Simulation summary

## monoclinic RbCrTi3O8 [Cm]
r2SCAN+rVV10 results
average volume per atom: 11.6 Å³/atom

## Fe2TeCl2 [I-4m2]
r2SCAN+U+rVV10 results
average volume per atom: 25.8 Å³/atom

## xenotime-type EuPO4
DFT-r2SCAN results
average volume per atom: 12.7 Å³/atom
measured: EuPO4 (P21/c): volume = 11.73 Å³/atom (diffraction)

## CrSF [Pmmn]
r2SCAN+rVV10 results
average volume per atom: 15.3 Å³/atom

## SrRuO4 [I41/a]
DFT-r2SCAN results
average volume per atom: 14.6 Å³/atom

## orthorhombic BaCaBe4N4 [Cccm]
r2SCAN+rVV10 results
average volume per atom: 11.9 Å³/atom

## tetragonal MoMn2Ga2 [I4/mmm]
DFT-r2SCAN results
average volume per atom: 15.0 Å³/atom

## monoclinic AgSnF8 [C2/c]
DFT-r2SCAN results
average volume per atom: 13.9 Å³/atom

## orthorhombic NbBr3 [Pmmn]
r2SCAN+D4 results
average volume per atom: 29.8 Å³/atom

## Ca4MgO5 [R-3m]
DFT-r2SCAN results
average volume per atom: 12.9 Å³/atom

## K3LuF6 [Fm-3m]
DFT-r2SCAN results
average volume per atom: 19.4 Å³/atom

## Cs2AgTaSe4 [Imm2]
r2SCAN+rVV10 results
average volume per atom: 34.3 Å³/atom